First-principles data

compound; symmetry; experiment; method; atomic volume [A^3/atom]
Rb2ZrSnTe4; C2/c; -; r2SCAN+rVV10; 37.7
PdScO2; P63/mmc, #194; -; r2SCAN+rVV10; 12.9
TlGeCl3; R3c, #161; -; r2SCAN+rVV10; 28.3
L21 LaCu2In; -; volume = 20.14 Å³/atom (diffraction); r²SCAN; 20.1
SiP2; P-421m, #113; SiP2 (Pa-3): volume = 15.28 Å³/atom (diffraction); HSE; 21.3
NaLiZnTe2; P3m1, #156; -; r2SCAN+rVV10; 25.7
Y2Rh3Si; P63/mmc, #194; -; r2SCAN+rVV10; 17.0
InAsO4; I-4; -; r2SCAN+rVV10; 17.3
LiLaTi2O6; C2/m, #12; -; r²SCAN; 13.0
CsAlSi; P63/mmc, #194; -; r2SCAN+rVV10; 32.2
InBi; P4/nmm, #129; volume = 29.88 Å³/atom (diffraction); r²SCAN; 31.6
AuOBr; P21/c, #14; -; r2SCAN+rVV10; 20.2
NaHoTi2O6; Pbcm, #57; -; r²SCAN; 11.0
WTe2; R3m, #160; -; HSE06+D3; 23.2
IrTeI; C2/m, #12; -; r2SCAN+rVV10; 28.0
SrAcAlO4; Cmcm, #63; -; r²SCAN; 13.3
LiMgCl3; R3, #146; -; r2SCAN+rVV10; 20.0
HfP2S6; Fdd2; -; r2SCAN+rVV10; 26.1
Hf3HgN; Pm-3m, #221; -; r²SCAN; 17.3
TlCaCl3; Pnma, #62; -; r²SCAN; 29.2
Cs3P7; P41, #76; -; r²SCAN; 35.4
La2YBi3Te2; I4/mmm, #139; -; r²SCAN; 33.1
2H-LiNbSe2; P63/mmc, #194; -; r²SCAN; 18.2
CaHF; Pnma; -; r2SCAN+rVV10; 12.4
CaZrMoH6; F-43m, #216; -; r²SCAN; 9.4
Ca2CoPaO6; R-3; -; r2SCAN+U; 12.4
Pd4Pt5In2Sn; P4/mmm, #123; -; r²SCAN; 16.1
LiAu2PS4; I222, #23; -; r2SCAN+D4; 23.8
LaRuBr; P-3m1, #164; -; r2SCAN+rVV10; 28.5
KNaTl; Cmcm; -; r²SCAN; 35.9
BaIn; Pm-3m, #221; -; r²SCAN; 38.8
TmPtGa; Pnma; -; r²SCAN; 18.8